Q: What does PBE give for MgSnN2 (magnesium tin nitride) (space group P3m1, No. 156)?
A: The density is 4.895 g/cm³, the mean distance to the nearest neighbour is 2.069 Å, the lattice constant a is 3.458 Å, the lattice constant c is 5.604 Å and the mean distance from the Sn site to its first shell of neighbours is 2.016 Å.

Task: estimate the PBE result for ordered ZnS0.8Se0.2 (space group R3m, No. 160).
Answer: energy of formation -0.73 eV/atom

Task: estimate the r²SCAN+rVV10 result for TaReS2Se2 (space group P3m1, No. 156).
Answer: density of states within about 0.2 eV of the Fermi level 0.717 states/eV per atom

Task: estimate the PBE result for ordered Ga0.5Al0.5N (space group Pm, No. 6) ((100) biaxial strain, ε = -1.5%).
Answer: theoretical smallest direct gap 2.557 eV

Task: estimate the PBE result for cubic strontium titanium trioxide ((001) biaxial strain, ε = -0.8%) (remark: without LO-TO splitting).
Answer: top optical phonon 525 cm-1
As measured, unstrained SrTiO3 (cubic perovskite, Pm-3m) has a highest zone-centre phonon of 546 cm⁻¹ (earlier experimental reports).

Task: estimate the PBE+D3(BJ) result for hexagonal indium mononitride.
Answer: lattice constant a 3.558 Å, lattice constant c 5.750 Å, density 6.788 g/cm³, mean distance to the nearest neighbour 2.169 Å and shortest distance from In to another atom 2.169 Å
In experiments on it, a = 3.545, c = 5.703 Å (wurtzite, 298 K) and the density is 6.81 g/cm³ (298 K).

Q: What does PBEsol give for MnCd2ZnO4 (space group P3m1, No. 156)?
A: The density of states within about 0.2 eV of the Fermi level is 0.088 states/eV per atom, the spin polarisation near the Fermi level is 58.18 % and the largest spin moment on one atom is 4.227 μB.

Task: estimate the MACE-MPA-0 (machine-learned potential) result for GeSi11 (space group Cm, No. 8).
Answer: volume 20.8 Å³/atom